Simulation summary

crystal & measured & theory & calculated band gap [eV] \\
\hline
tetragonal CuI & CuI (γ, F-43m): band gap 3.1 eV (direct) & r²SCAN+D4 & 2.08 \\
beta-WP2 & band gap 0 eV (a metal, no gap) & r²SCAN+rVV10 & 0.00 \\